First-principles data

Within DFT (LDA), hexagonal boron phosphide (No. 187) is found to have a N(E) within ~0.2 eV of E$_{F}$ of 0.300 states/eV per atom and an average v$_{F}$ of 15.04 10⁵ m/s.

Within DFT-PBEsol, tetragonal NiPtSi (No. 119) is found to have a N(E) within ~0.2 eV of E$_{F}$ of 0.507 states/eV per atom and an average v$_{F}$ of 5.688 10⁵ m/s.

Within PBE+D3(BJ), InVTe3 (P3m1) (-2% biaxial strain in the (0001) plane) is found to have a N(E) within ~0.2 eV of E$_{F}$ of 0.650 states/eV per atom, a spin polarization P close to the Fermi level of 92.85 %, a maximum local spin moment of 1.940 μ_B, an elastic strain energy of 6.103 meV per atom and a ⟨σ$_{∥}$⟩ (tension positive) of -1.591 GPa.

gamma''-iron mononitride (-0.8% uniaxial strain along [110]) was studied in optB88-vdW, where its N(E) within ~0.2 eV of E$_{F}$ equals 0.619 states/eV per atom, its average v$_{F}$ equals 3.759 10⁵ m/s, its elastic strain energy equals 0.445 meV per atom and its uniaxial normal stress (compression negative) equals -1.863 GPa.

Ag5CuSn2 (Pmm2) (+0.75% uniaxial strain along [100]) was studied in PW91, where its N(E) within ~0.2 eV of E$_{F}$ equals 0.266 states/eV per atom.

cubic BiAuHg$_{2}$ (No. 216) (at 1.5 GPa) was studied in r2SCAN+rVV10, where its N(E) within ~0.2 eV of E$_{F}$ equals 0.500 states/eV per atom and its average v$_{F}$ equals 8.305 10⁵ m/s.

Within DFT-PBEsol, monoclinic ordered PtPdGe$_{0.5}$Si$_{1.5}$ (No. 6) is found to have a N(E) within ~0.2 eV of E$_{F}$ of 0.242 states/eV per atom.

Within DFT-r2SCAN, hexagonal Nb$_{2}$TaZrN$_{4}$ (No. 187) (-3% uniaxial strain along [0001]) is found to have a N(E) within ~0.2 eV of E$_{F}$ of 0.248 states/eV per atom, an elastic strain energy of 18.82 meV per atom and a uniaxial normal stress (compression negative) of -17.94 GPa.

VPtSSe3 (P3m1) (+1.6% biaxial strain in the (0001) plane, other dimensions held) was studied in PBE+D3(BJ), where its N(E) within ~0.2 eV of E$_{F}$ equals 0.413 states/eV per atom, its spin polarization P close to the Fermi level equals 75.67 %, its maximum local spin moment equals 1.324 μ_B, its elastic strain energy equals 5.179 meV per atom and its ⟨σ$_{∥}$⟩ (tension positive) equals 2.822 GPa.

Within DFT-PBEsol, tetragonal SnTi$_{2}$SrS$_{6}$ (No. 123) (at 6 GPa) is found to have a N(E) within ~0.2 eV of E$_{F}$ of 0.282 states/eV per atom.

Within r2SCAN+D3(BJ), Ca2N (R-3m) is found to have a N(E) within ~0.2 eV of E$_{F}$ of 0.267 states/eV per atom and an average v$_{F}$ of 5.165 10⁵ m/s.

tetragonal ditantalum silicide (No. 140) (+3% biaxial strain in the (100) plane) was studied in DFT-r2SCAN, where its N(E) within ~0.2 eV of E$_{F}$ equals 0.485 states/eV per atom.

Experimentally, HfN (Fm-3m) has a shear modulus of 202 GPa (cubic), a Young's modulus of 530 GPa (fcc), a C11 of 679 GPa (295 K, neutron scattering) and a C12 of 119 GPa (rock salt). B1 hafnium nitride was studied in RPBE, where its N(E) within ~0.2 eV of E$_{F}$ equals 0.317 states/eV per atom, its average v$_{F}$ equals 10.52 10⁵ m/s, its G$_{VRH}$ equals 149.0 GPa, its Young's modulus (Voigt–Reuss–Hill average) equals 374.8 GPa, its elastic stiffness coefficient c$_{11}$ equals 555.9 GPa and its elastic stiffness coefficient c$_{12}$ equals 109.4 GPa.

hexagonal SnNiLaH$_{2}$ (No. 194) (+1.5% uniaxial strain along [0001]) was studied in DFT-r2SCAN, where its N(E) within ~0.2 eV of E$_{F}$ equals 0.342 states/eV per atom, its elastic strain energy equals 0.964 meV per atom and its uniaxial normal stress (compression negative) equals 1.263 GPa.

rhombohedral CoRh (No. 166) (at 4 GPa) was studied in DFT-r2SCAN, where its N(E) within ~0.2 eV of E$_{F}$ equals 1.028 states/eV per atom, its average v$_{F}$ equals 4.206 10⁵ m/s, its spin polarization P close to the Fermi level equals -61.79 % and its maximum local spin moment equals 2.103 μ_B.

Within DFT-PBE, BaFe2P2 (I4/mmm) (-3% biaxial strain in the (100) plane, other dimensions held) is found to have a N(E) within ~0.2 eV of E$_{F}$ of 0.492 states/eV per atom.

Within DFT-PBEsol, monoclinic AlGa$_{3}$N$_{3}$P (No. 8) (-2% uniaxial strain along [001]) is found to have a N(E) within ~0.2 eV of E$_{F}$ of 0.016 states/eV per atom, an elastic strain energy of 3.328 meV per atom and a uniaxial normal stress (compression negative) of -4.022 GPa.

Within PBEsol+D3(BJ), monoclinic Sn$_{4}$CuAu$_{3}$ (No. 10) (-3% uniaxial strain along [001]) is found to have a N(E) within ~0.2 eV of E$_{F}$ of 0.331 states/eV per atom.

Within DFT-PBEsol, cubic CuDyTl$_{2}$Cl$_{6}$ (No. 225) (on the lattice of Cs2DyCuCl6) is found to have a N(E) within ~0.2 eV of E$_{F}$ of 0.772 states/eV per atom, a spin polarization P close to the Fermi level of -99.92 % and a maximum local spin moment of 4.658 μ_B.

SiC (P-6m2) was studied in DFT (LDA), where its N(E) within ~0.2 eV of E$_{F}$ equals 0.286 states/eV per atom, its average v$_{F}$ equals 10.79 10⁵ m/s and its total energy with respect to the Imm2 structure equals 615.6 meV per atom.

tetragonal HfCuBaO$_{4}$ (No. 107) (at 8 GPa) was studied in DFT-PBEsol (remark: doubtful), where its N(E) within ~0.2 eV of E$_{F}$ equals 0.100 states/eV per atom.

Within DFT-PBE, tetragonal NiAgSrAs$_{2}$ (No. 119) (+2% biaxial strain in the (001) plane) is found to have a N(E) within ~0.2 eV of E$_{F}$ of 0.356 states/eV per atom, an elastic strain energy of 4.051 meV per atom and a ⟨σ$_{∥}$⟩ (tension positive) of 1.610 GPa.

Within r2SCAN+rVV10, monoclinic PdSnTe$_{2}$S$_{2}$ (No. 10) is found to have a N(E) within ~0.2 eV of E$_{F}$ of 0.193 states/eV per atom.

monoclinic SnCuAu$_{2}$ (No. 12) (at 0.5 GPa) was studied in DFT-PBEsol, where its N(E) within ~0.2 eV of E$_{F}$ equals 0.263 states/eV per atom and its average v$_{F}$ equals 9.288 10⁵ m/s.

tetragonal NiSnPF (No. 123) (at 8 GPa) was studied in TPSS, where its N(E) within ~0.2 eV of E$_{F}$ equals 0.869 states/eV per atom, its average v$_{F}$ equals 2.532 10⁵ m/s, its spin polarization P close to the Fermi level equals -79.47 % and its maximum local spin moment equals 0.697 μ_B.

Experimentally, unstrained Nd2NiO4 (low-temperature tetragonal (LTT) Ruddlesden-Popper, P42/ncm) has an ordered moment of 3.2 μB (powder, for Nd, 1.5 K, earlier experiment). Within DFT-PBEsol, Nd2NiO4 (I4/mmm) (-2% equibiaxial strain in (110)) is found to have a N(E) within ~0.2 eV of E$_{F}$ of 1.833 states/eV per atom, a spin polarization P close to the Fermi level of 91.34 %, a maximum local spin moment of 2.656 μ_B, an elastic strain energy of 10.90 meV per atom and a ⟨σ$_{∥}$⟩ (tension positive) of -6.795 GPa.

As measured, W (Im-3m) has a shear modulus of 151.4 GPa (single crystal, 298 K, same in all directions), a Young's modulus of 411 GPa (isotropic), a C11 of 502 GPa (single crystal, 298 K) and a C12 of 199 GPa (single crystal, 298 K). α-tungsten was studied in DFT-PBE, where its N(E) within ~0.2 eV of E$_{F}$ equals 0.459 states/eV per atom, its average v$_{F}$ equals 8.012 10⁵ m/s, its G$_{VRH}$ equals 150.1 GPa, its Young's modulus (Voigt–Reuss–Hill average) equals 386.7 GPa, its elastic stiffness coefficient c$_{11}$ equals 514.5 GPa and its elastic stiffness coefficient c$_{12}$ equals 199.5 GPa.

A two-dimensional (2D) nanosheet of MoTaSeTe$_{3}$ (+1% uniaxial strain in its plane, at right angles to a shortest lattice vector) was studied in DFT-r2SCAN, where its N(E) within ~0.2 eV of E$_{F}$ equals 0.628 states/eV per atom, its elastic strain energy equals 0.839 meV per atom and its uniaxial stress as force per unit width (positive for tension) equals 0.789 N/m.

Within PBE+D3(BJ), trigonal GaPI (No. 164) (remark: doubtful) is found to have a N(E) within ~0.2 eV of E$_{F}$ of 0.320 states/eV per atom.

Within rev-vdW-DF2, orthorhombic WZrS$_{2}$ (No. 25) (-2% uniaxial strain along [010]) is found to have a N(E) within ~0.2 eV of E$_{F}$ of 0.509 states/eV per atom, an average v$_{F}$ of 4.837 10⁵ m/s and a uniaxial normal stress (compression negative) of -4.969 GPa.

Within DFT (LDA), orthorhombic W$_{3}$VZr$_{2}$ (No. 65) is found to have a N(E) within ~0.2 eV of E$_{F}$ of 1.036 states/eV per atom.

tetragonal Ni$_{3}$Co$_{3}$FeMn (No. 99) was studied in DFT-PBEsol, where its N(E) within ~0.2 eV of E$_{F}$ equals 1.226 states/eV per atom, its spin polarization P close to the Fermi level equals -1.74 % and its maximum local spin moment equals 2.641 μ_B.